Simulation summary

* PbSb2O6 [C2/m]: evGW0@r2SCAN calculated band-gap energy 3.11 eV; vs experimental value: PbSb2O6 (P-31m): band gap = 3.54 eV (powder, UV-vis diffuse reflectance)